Calculated properties

[DFT-PBEsol] tiemannite (mercury selenide), -1% strain applied along the [111] axis (remark: without LO-TO splitting): highest Γ-point phonon frequency = 127 cm-1 [experiment: unstrained HgSe (F-43m): highest zone-centre phonon 133 cm⁻¹ (90 K, Raman scattering)]